Computed values

## Na2SiO3 (Cmc21, No. 36)
r2SCAN+rVV10 results
a-axis lattice constant: 10.481 Å
b-axis length: 6.041 Å
c-axis lattice parameter: 4.772 Å
observed: a = 10.43, b = 6.02, c = 4.81 Å (diffraction, on the paper's own axes)

## c-Hf3N4
HSE06+D3 results
elastic modulus C33: 499 GPa
elastic modulus C44: 155 GPa
elastic modulus C66: 155 GPa